First-principles data

With PBEsol, we obtain for rhombohedral lithium tantalum niobium oxide (Li2TaNbO6) [R-3] (-2.4% uniaxial strain along [0001]) a volume of 10 Å³/atom. With PET-OMat-S+D3(BJ) (machine-learned potential), we obtain for monoclinic ordered Ge1.5Si1.5N4 [C2] (+2.4% uniaxial strain along [001]) an energy relative to the unstrained cell of 3.870 meV/atom and a uniaxial stress, positive in tension of 4.912 GPa. With r2SCAN, we obtain for BaLi2 [P6/mmm] (on the lattice of BaAu2) a theoretical band gap of 0.0 eV. Calculations on orthorhombic tin monoxide [Pmn21] (+1% uniaxial strain along [001]) with PBE+D3(BJ) (remark: doubtful) yield a lattice constant b of 5.706 Å and a lattice constant c of 3.906 Å. Calculations on orthorhombic SnSi3C2Ge2 [Pmm2] (+0.8% biaxial strain in the (001) plane) with PBEsol (remark: doubtful) yield an energy relative to the unstrained cell of 0.947 meV/atom. Calculations on cubic perovskite lead zirconate with r2SCAN yield a volume of 14 Å³/atom. In experiments on PbZrO3 (Pbam), the volume is 14.25 Å³/atom (300 K, diffraction). Calculations on InBN2 [P3m1] with revPBE yield a volume of 11 Å³/atom. Calculations on cubic vanadium silicide (VSi) [Fm-3m] with SevenNet-0 (machine-learned potential) yield a volume of 15 Å³/atom. Calculations on orthorhombic hafnium tin oxide (Hf3SnO8) [Amm2] with SevenNet-l3i5 (machine-learned potential) yield an energy of formation of -3.0 eV/atom. Calculations on SiMo4Ge7 [Pm] (+1% biaxial strain in the (001) plane, other dimensions held) with PBE yield a theoretical band gap of 0.0 eV. Calculations on tetragonal sodium lithium iron antimonide (NaLiFe2Sb2) [P4mm] (on the lattice of NaLiFe2As2) with PBEsol yield a mean distance to the nearest neighbour of 2.570 Å and a mean distance from the Sb site to its 4 nearest neighbours of 2.490 Å. Calculations on Bi4As [I4/mmm] with MACE-MPA-0 (machine-learned potential) (remark: doubtful: it relaxed to a cell whose proportions differ from the given one's by over 8%) yield a bulk modulus of 40 GPa.